First-principles data

PbO, sheet | PBEsol (remark: doubtful) | lattice constant a: 3.970 Å
S₂SiO₆ (P2₁/c, No. 14) | HSE06@PBE | calculated E_gap: 7.00 eV
CaMg2As2 (P-3m1), +1.6% biaxial strain in the (0001) plane | PBE+D4 (remark: doubtful: the cell isn't fully relaxed) | cell volume per atom: 23.9 Å³/atom; vs expt.: unstrained CaMg2As2 (P-3m1): volume 23.26 Å³/atom (diffraction)
Cu₃NiIr₂ (P-3m1, No. 164) | revTPSS (remark: doubtful: it includes the strain energy of another functional's geometry) | formation energy per atom: 0.08 eV per atom
ordered Cd₀.₅Zn₀.₅O (Cm, No. 8), under biaxial strain of +2% in the (001) plane | PBEsol | lattice constant a: 17.91 Å | cell length b: 3.428 Å | unit cell dimension c: 5.849 Å | mass per unit volume: 6.229 g/cm³ | mean nearest-neighbour distance: 2.030 Å | shortest Zn–neighbor distance in the first coordination shell: 1.956 Å
K2CrVF10 (Pmc21) | PBE+U | total magnetic moment per atom: 0.21 μ_B/atom
hcp Ag (P63/mmc), -2% biaxial strain in the (0001) plane | PBE | density of states within about 0.2 eV of the Fermi energy: 0.290 states/eV per atom | average v_F: 13.32 10⁵ m/s | half-trace of the in-plane stress tensor (compression negative): -3.472 GPa
LiNbO3-type magnesium metasilicate, under biaxial strain of +2.4% in the (0001) plane, other dimensions fixed | PBE | CBM effective mass: 0.40 mₑ
CuPdLa₂Sb₄ (P-4m2, No. 115), under biaxial strain of -3% in the (001) plane | PBEsol | density of states within about 0.2 eV of the Fermi energy: 0.475 states/eV per atom | ΔE vs. the undeformed cell: 14.46 meV/atom | half-trace of the in-plane stress tensor (compression negative): -3.316 GPa
Ni₃Pd₃FeV (P-4m2, No. 115) | SevenNet-l3i5 (machine-learned potential) | formation energy per atom: -0.10 eV per atom
CdHgZnS3 (P3m1), +2.25% shear strain between [1-100] and [11-20] | HSE06@PBE | calculated E_gap: 1.47 eV
MgAu4Sn (F-43m) | MACE-MPA-0 (machine-learned potential) | lowest Γ-point phonon frequency excluding acoustic modes (imaginary reported as negative): -48.18 1/cm
Al₂InScO₆ (R32, No. 155), R32 ordered phase, 100% dissimilar pairs | MACE-MPA-0 (machine-learned potential) | cell volume per atom: 10.6 Å³/atom
BiSbTe₃, two-dimensional crystal | PBEsol | valence band maximum below the vacuum level: 5.15 eV
CsRbCrO3 (Cmce) | PBE+U | formation energy per atom: -1.96 eV per atom
gallium(III) oxide (R-3, No. 148), at the lattice parameters of Al₂O₃ | HSEsol | calculated E_gap: 5.74 eV; vs expt.: Ga2O3 (phase not stated): band gap 4.8 eV (native surface oxide on Ga)
cubic zirconium oxysulfide | r²SCAN | bulk modulus B: 143 GPa
hafnium disulphide, two-dimensional crystal, +4% uniaxial strain along the shortest lattice vector, other dimensions fixed | PBE | calculated lowest direct band-gap energy E_dir: 1.892 eV
yttrium trialuminide (Pm-3m, No. 221), at the lattice parameters of YPt₃ | PBEsol | density of states within about 0.2 eV of the Fermi energy: 0.255 states/eV per atom | average v_F: 9.153 10⁵ m/s | G_Hill: 92.90 GPa | Hill Young's modulus E_H: 224.4 GPa | elastic tensor component C11: 239.8 GPa | elastic tensor component C12: 71.90 GPa
AlCuRuNi (F-43m, No. 216) | PBEsol | total magnetic moment per atom: 0.24 μ_B/atom
YCl3 (P63/m) | rSCAN (remark: doubtful: it includes the strain energy of another functional's geometry) | formation energy per atom: -2.59 eV per atom; vs expt.: YCl3 (γ): formation enthalpy -234.8 kcal/mol (298 K)
lead(II) bromide (P-3m1, No. 164) | rev-vdW-DF2 | cell volume per atom: 35.3 Å³/atom; vs expt.: PbBr2 (Pnma): volume 30.32 Å³/atom (diffraction)
Rb5AgTe3 (P-62m), on the lattice of K5AgTe3 | HSE06@PBE | calculated E_gap: 1.89 eV
ordered NiP₀.₅As₀.₅ (C2/m, No. 12), under biaxial strain of +1.6% in the (100) plane | r²SCAN | density of states within about 0.2 eV of the Fermi energy: 0.424 states/eV per atom